Simulation summary

Within an estimate of Ce³⁺'s light (PBEsol ΔSCF and a learned potential's force constants), monoclinic Y2Si3O3N4 [P21, monoclinic] is found to have an estimated ΔE_Stokes(Ce³⁺) of 0.21 eV and an estimated PL linewidth of each Ce(III) doublet component at T = 300 K of 195 meV.
Within DFT-r2SCAN, the (10-12) surface of D8₈ Mn5Si3 is found to have a surface energy per unit area of 1.73 J/m².
Within r²SCAN+rVV10, orthorhombic K3Hg8In3 [Immm, orthorhombic] is found to have a bulk modulus K of 30 GPa.
triclinic Ca12Fe4Al4Zr7TiSi4O48 [P1, triclinic] was studied in r²SCAN+U, where its bulk modulus K equals 134 GPa.
tetragonal Pd3Zn [I4/mmm, tetragonal] was studied in DFT-r2SCAN, where its bulk modulus K equals 170 GPa.
Within DFT-r2SCAN, Sc2SnTe4 [R-3m] is found to have a volume of 31.8 Å3/atom.
monoclinic Co3AlSi5 [C2/c, monoclinic] was studied in DFT-r2SCAN, where its E_f equals -0.38 eV per atom.
Within r²SCAN+rVV10, Sr2(O2)F2 [C2/m] is found to have a ρ_calc of 4.44 g/cm³, an energy relative to the most stable decomposition products of 24 meV/atom and a crystal binding energy relative to isolated atoms of 5.09 eV per atom.
Within DFT-HSE06, tetragonal Cd2TeSe [I-42d, tetragonal] is found to have a computed minimum direct band gap of 1.46 eV.
Within DFT-r2SCAN, monoclinic Sc2Hf3N4 [C2/m, monoclinic] is found to have a mean specific surface energy of the Wulff polyhedron of 1.608 J/m², an area fraction of the dominant facet family in the Wulff shape of 64 %, a degree of flatness of the equilibrium particle shape of 1.02, an elongation of the Wulff shape of 1.07, an equilibrium morphology sphericity of 0.82 and a formation energy of a 5 nm nanoparticle of -1.638 eV per atom.
Within DFT-r2SCAN, the (100) surface of cubic Nd6DySe8 [Fm-3m, cubic] (remark: on the NdSe side of (100), next to Nd) is found to have a r²SCAN barrier height ΔE‡ for dissociating adsorbed H2 of 0.93 eV, a r2SCAN H2(g) dissociative chemisorption barrier of 0.803 eV, a dissociative chemisorption energy of H2 with fragments on neighbouring sites at the r²SCAN level of -0.08 eV and a r2SCAN saddle-point energy for H2 dissociation of 0.80 eV.
Within HSE06+D3, triclinic Sr3Ga4O9 [P-1, triclinic] is found to have a volume of 14.8 Å3/atom.
Cu3Co3Te2O12 [I213] was studied in r²SCAN+U, where its ρ_calc equals 6.14 g/cm³ and its energy relative to the most stable decomposition products equals 4 meV/atom.
Within DFT-r2SCAN, cubic Y4Pt3 [I-43d, cubic] is found to have a bulk modulus K of 88 GPa.
Within DFT-r2SCAN, the carbon interstitial in triclinic Hf7SiO16 [P1, triclinic] is found to have a partial atomic volume of a single added C atom of 21.1 Å3 and a difference in total cell magnetic moment (with minus without one interstitial C atom) of 0.00 Bohr magnetons.
Within DFT-HSE06, tetragonal Mg3ZnSe4 [I-42m, tetragonal] is found to have a computed bandgap energy of 3.29 eV.